First-principles data

According to r²SCAN, WRuIr2 (Cmcm) has an E_form of -0.36 eV atom⁻¹.

At the r²SCAN level, dicobalt arsenide (Pnma) shows an average volume per atom of 12.1 Å^3/atom. Measurements on Co2As (P-62m) find a volume of 12.40 Å³/atom (diffraction).

According to r²SCAN, Fe9Sn (P-1) has a mass density of 8.23 g/cc, an energy above the convex hull of competing phases of 24 meV atom⁻¹, an atomization energy per atom of 4.50 eV atom⁻¹ and a N(E_F) of 0.60 per eV per atom.

According to G0W0@HSE06, AgMg2Ga2NOF12 (Cm) has a lowest direct HSE06+G0W0 bandgap of 6.45 eV and a minimum direct gap minus fundamental gap (G0W0 on HSE06) of 0.00 eV.

At the r2SCAN+rVV10 level, alpha-PbO2-type zinc(II) fluoride (221) shows a specific surface energy of 0.81 J/m².

At the r2SCAN+rVV10 level, Mn2CoBr6 (100) (Pnnm) shows a valence band maximum below the vacuum level of 6.49 eV.

At the r²SCAN level, AgScMoO5 (P-4) shows an E_form of -2.25 eV atom⁻¹.

According to r2SCAN+rVV10, MoGaSbSe5 (P-1) has a mass density of 5.77 g/cc, an energy above the convex hull of competing phases of 45 meV atom⁻¹, an atomization energy per atom of 3.71 eV atom⁻¹ and a N(E_F) of 0.04 per eV per atom.

At the r2SCAN+rVV10 level, Zn5CN2 (C222) shows an average volume per atom of 13.4 Å^3/atom.

According to r2SCAN+rVV10, MgBa3Te4 (P21/m) has an average volume per atom of 38.6 Å^3/atom.

At the r²SCAN level, Ti6Ge (C2/m) shows an average volume per atom of 16.8 Å^3/atom.

According to r²SCAN, AlCaO2 (P-1) (remark: the magnetic order is undecided) has a net spin moment of 0.01 μB per atom.

At the r2SCAN+rVV10 level, the (40-3) surface of TaOI2Br (Cm) shows a specific surface energy of 0.14 J/m².

At the r²SCAN level, TiMnH (Pmma) shows an incompressibility of 95 GPa.

At the derived from the RPA on the spins' coupling (on r2SCAN+U's orbitals) level, Fe2OCl4 (Cmc21) shows an E_FM − E_AFM for the lowest antiparallel configuration (RPA) of 230 meV per magnetic atom.

At the r²SCAN level, Cs4CNI3 (R3m) shows an incompressibility of 10 GPa.